DFT results

wittichenite (Cu3BiS3) by r2SCAN+D4 -> lattice parameter along the a axis 6.631 Å, cell parameter along the b axis 7.521 Å, c-axis lattice parameter 10.488 Å; vs experiment: a = 6.706 Å (300 K, powder XRD, on the paper's own axes)
CdTmCsTe3 (Cmcm) by r2SCANh -> lattice parameter along the a axis 4.488 Å, cell parameter along the b axis 17.103 Å, c-axis lattice parameter 11.765 Å; vs experiment: a = 4.457, b = 16.824, c = 11.696 Å (293 K, diffraction, on the paper's own axes)